Calculated properties

[LDA] Na₄I₃F in No. 221: V/N = 27.6 Å3/atom
[PBE] hexagonal TiB₂, +1% (0001) biaxial strain: V/N = 8.7 Å3/atom; vs measured: unstrained TiB2 (P6/mmm): volume 8.59 Å³/atom (diffraction)
[LDA] cubic BAs: V/N = 13.2 Å3/atom; vs measured: volume 13.63 Å³/atom (diffraction)
[PBE] NiAs-type VP in No. 194: V/N = 13.4 Å3/atom; vs measured: volume 13.62 Å³/atom (diffraction)
[r2SCAN] NaNCO in R3m: V/N = 13.8 Å3/atom; vs measured: volume 13.93 Å³/atom (diffraction)
[SevenNet-l3i5 (machine-learned potential)] zinc-blende ZnTe, -0.8% (001) biaxial strain: V/N = 29.4 Å3/atom; vs measured: unstrained ZnTe (F-43m): volume 28.22 Å³/atom (diffraction)
[PBEsol] Li₄IBr₃ in No. 221: V/N = 21.4 Å3/atom
[PBEsol] YPd₂Sn in No. 225: V/N = 18.7 Å3/atom; vs measured: volume 18.81 Å³/atom (diffraction)
[PET-OMat-S (machine-learned potential)] MgZnO₂ in No. 156, +2% (0001) biaxial strain: V/N = 12.5 Å3/atom
[PET-MAD-S 1.6 (machine-learned potential)] LiPN2 in I-42d: V/N = 9.3 Å3/atom; vs measured: volume 9.31 Å³/atom (diffraction)
[PBEsol] MgCuO2 in P-4m2: V/N = 10.6 Å3/atom
[PBEsol] Sr₂ZnN₂ in No. 139: V/N = 18.6 Å3/atom; vs measured: volume 19.24 Å³/atom (diffraction)
[SevenNet-0 (machine-learned potential)] L12 TiPd₃, -0.8% [001] uniaxial strain: V/N = 15.2 Å3/atom; vs measured: unstrained TiPd3 (Pm-3m): volume 13.94 Å³/atom (diffraction)
[PBEsol] delafossite CuGaO₂ in No. 166: V/N = 10.9 Å3/atom; vs measured: volume 11.32 Å³/atom (diffraction)
[PET-OMAD-S+D3(BJ) (machine-learned potential)] YSc2AlN4 in Cmmm: V/N = 11.0 Å3/atom
[PBE] Ti2CuAl in P4/mmm: V/N = 15.2 Å3/atom
[PET-OMat-S+D3(BJ) (machine-learned potential)] Cu₂InGaO₄ in No. 166: V/N = 12.5 Å3/atom
[MACE-MPA-0 (machine-learned potential)] WVC2 in P-3m1: V/N = 10.0 Å3/atom
[PET-OMat-S (machine-learned potential)] Li₃As in No. 194: V/N = 16.1 Å3/atom; vs measured: volume 16.27 Å³/atom (diffraction)
[PBEsol] zinc-blende BeTe, +2.25% (001) biaxial strain: V/N = 22.7 Å3/atom
[PET-MAD-S 1.6 (machine-learned potential)] vacancy-ordered double perovskite Cs₂SnI₆: V/N = 44.9 Å3/atom; vs measured: volume 43.67 Å³/atom (293 K, diffraction)
[LDA] galena (PbS) in No. 225: V/N = 24.9 Å3/atom; vs measured: volume 25.98 Å³/atom (200 K, diffraction)
[PBE] TaAs in No. 109: V/N = 17.6 Å3/atom
[PET-OMAD-S (machine-learned potential)] PbZnS₂ in No. 115: V/N = 25.8 Å3/atom
[r2SCAN] zinc-blende BeSe in F-43m: V/N = 17.2 Å3/atom
[PET-OMat-S (machine-learned potential)] CdGeO₃ ilmenite in No. 148: V/N = 11.9 Å3/atom; vs measured: CdGeO3 (C2/c): volume 12.98 Å³/atom (diffraction)
[PET-OMat-S (machine-learned potential)] NaMgAs in P4/nmm, +1% biaxial strain in the (001) plane: V/N = 23.7 Å3/atom; vs measured: unstrained NaMgAs (P4/nmm): volume 23.18 Å³/atom (diffraction)
[PET-OMat-S (machine-learned potential)] Li₂O in No. 225, -1.2% (111) biaxial strain: V/N = 8.1 Å3/atom; vs measured: unstrained Li2O (Fm-3m): volume 8.19 Å³/atom (diffraction)
[LDA] ZrIn in No. 129: V/N = 21.8 Å3/atom
[PBEsol+D3] LiGaSi in F-43m: V/N = 16.5 Å3/atom; vs measured: volume 18.83 Å³/atom (diffraction)
[PBE] HfN in No. 194: V/N = 11.7 Å3/atom; vs measured: HfN (Fm-3m): volume 11.53 Å³/atom (diffraction)
[PBEsol] cubic Na₂S: V/N = 22.8 Å3/atom; vs measured: volume 23.39 Å³/atom (diffraction)